HfSeTe, isolated sheet, keeping the VSeTe lattice / LDA / mean density of states in a window of roughly ±0.2 eV centred on EF 0.907 states/eV per atom
CrVB7C (Pm), (001) biaxial strain, ε∥ = +2.25%, ε⊥ = 0 / AM05 / mean density of states in a window of roughly ±0.2 eV centred on EF 0.138 states/eV per atom / elastic strain energy 14.68 meV/atom / mean in-plane normal stress in the tension-positive convention 13.83 GPa
L12 AgPt3 (Pm-3m) / r2SCAN (remark: doubtful) / mean density of states in a window of roughly ±0.2 eV centred on EF 0.875 states/eV per atom
TaO2 (tantalum dioxide) (I4_1/amd) / WC / mean density of states in a window of roughly ±0.2 eV centred on EF 0.216 states/eV per atom
NiPtGeSi (P2_1/m), under uniaxial strain of +3% in the [100] direction / PBEsol / mean density of states in a window of roughly ±0.2 eV centred on EF 0.361 states/eV per atom
ordered In0.5Al0.5Sb (Cm), under biaxial strain of +1% in the (100) plane / PBEsol+SOC / mean density of states in a window of roughly ±0.2 eV centred on EF 0.446 states/eV per atom
SnAu2InAg (P3m1), under an applied pressure of 4 GPa / PBE / mean density of states in a window of roughly ±0.2 eV centred on EF 0.320 states/eV per atom
Sr2TiMnO6 (P4/mmm), +2% uniaxial strain along [100], other dimensions held / LAK (remark: not the ground state; doubtful) / mean density of states in a window of roughly ±0.2 eV centred on EF 0.032 states/eV per atom / DOS spin polarization near EF -33.47 %
SiSb (P-6m2) / PBE / mean density of states in a window of roughly ±0.2 eV centred on EF 0.511 states/eV per atom / average Fermi velocity 12.46 10⁵ m/s
Pb3La (Pm-3m), keeping the LaSn3 lattice / r2SCAN+D3(BJ) (remark: doubtful: the k-mesh, or the interpolation on it, may be too coarse) / mean density of states in a window of roughly ±0.2 eV centred on EF 0.608 states/eV per atom / average Fermi velocity 5.756 10⁵ m/s
V2Ti2ZrN5 (Immm) / PBE / mean density of states in a window of roughly ±0.2 eV centred on EF 0.612 states/eV per atom
VZnNd2O6 (P4/mmm) / PBEsol / mean density of states in a window of roughly ±0.2 eV centred on EF 1.713 states/eV per atom / DOS spin polarization near EF 94.81 % / maximum local spin moment 3.044 Bohr magnetons
CaZn2 (Imma), at 2 GPa / PBEsol / mean density of states in a window of roughly ±0.2 eV centred on EF 0.510 states/eV per atom / melting point 1086 K [expt.: CaZn2 (Imma) at ambient pressure: melting point 977 K]
NiCo2Si6 (P-3m1) / LAK / mean density of states in a window of roughly ±0.2 eV centred on EF 0.210 states/eV per atom
ordered NbW0.5Mo1.5 (Cmm2), under biaxial strain of -3% in the (001) plane / PBE / mean density of states in a window of roughly ±0.2 eV centred on EF 0.531 states/eV per atom / elastic strain energy 37.30 meV/atom / mean in-plane normal stress in the tension-positive convention -12.66 GPa
TiAl3-type Ga3Ta / r2SCAN / mean density of states in a window of roughly ±0.2 eV centred on EF 0.152 states/eV per atom
Au2LiAs2 (I4/mmm) / PBEsol / mean density of states in a window of roughly ±0.2 eV centred on EF 0.228 states/eV per atom
RuZrBa2O6 (Fm-3m) / r2SCAN / mean density of states in a window of roughly ±0.2 eV centred on EF 0.271 states/eV per atom / DOS spin polarization near EF -100 % / maximum local spin moment 1.480 Bohr magnetons
B2 ZnAu (Pm-3m) / PBEsol / mean density of states in a window of roughly ±0.2 eV centred on EF 0.237 states/eV per atom / average Fermi velocity 14.54 10⁵ m/s
SbAuPdSn (P3m1) / PBEsol / mean density of states in a window of roughly ±0.2 eV centred on EF 0.397 states/eV per atom / average Fermi velocity 8.661 10⁵ m/s / ħω_p (directional average) 6.463 eV / Drude plasma frequency for light polarized in the basal plane 6.882 eV / intraband plasma frequency ωp (E ∥ c) 5.531 eV / mean ρ0 × λ over crystal directions 11.59 10⁻¹⁶ Ω m²
Cu2Ni2Rh (I4/mmm), keeping the CoNi2Cu2 lattice / vdW-DF-C09 / mean density of states in a window of roughly ±0.2 eV centred on EF 1.332 states/eV per atom / DOS spin polarization near EF -45.51 % / maximum local spin moment 0.475 Bohr magnetons
ScTlTe2 (P4/mmm) / PBE (remark: doubtful) / mean density of states in a window of roughly ±0.2 eV centred on EF 0.624 states/eV per atom
Hf5CN4 (R-3m), under biaxial strain of -2.4% in the (0001) plane / PBEsol / mean density of states in a window of roughly ±0.2 eV centred on EF 0.261 states/eV per atom / elastic strain energy 21.83 meV/atom / mean in-plane normal stress in the tension-positive convention -12.98 GPa
cubic Sn3Y / WC (remark: doubtful) / mean density of states in a window of roughly ±0.2 eV centred on EF 0.458 states/eV per atom / average Fermi velocity 7.097 10⁵ m/s
TiZrN2 (P-6m2) / WC / mean density of states in a window of roughly ±0.2 eV centred on EF 0.262 states/eV per atom
AuCu3-type In3Sc / WC (remark: doubtful) / mean density of states in a window of roughly ±0.2 eV centred on EF 0.516 states/eV per atom / average Fermi velocity 5.738 10⁵ m/s
B2 ZnNi / r2SCAN / mean density of states in a window of roughly ±0.2 eV centred on EF 0.571 states/eV per atom / average Fermi velocity 4.779 10⁵ m/s
Zn2AgMg (Fm-3m) / r2SCAN / mean density of states in a window of roughly ±0.2 eV centred on EF 0.220 states/eV per atom / average Fermi velocity 13.31 10⁵ m/s
GaHgSeTe (P-6m2) / AM05 / mean density of states in a window of roughly ±0.2 eV centred on EF 0.294 states/eV per atom
WC-type molybdenum monocarbide / PBE / mean density of states in a window of roughly ±0.2 eV centred on EF 0.213 states/eV per atom / average Fermi velocity 5.598 10⁵ m/s
Ge2MnSe4, sheet / LDA / mean density of states in a window of roughly ±0.2 eV centred on EF 0.365 states/eV per atom / DOS spin polarization near EF -66.94 % / maximum local spin moment 2.608 Bohr magnetons
ZrSeTe (P-6m2), keeping the WSeTe lattice / LDA / mean density of states in a window of roughly ±0.2 eV centred on EF 0.782 states/eV per atom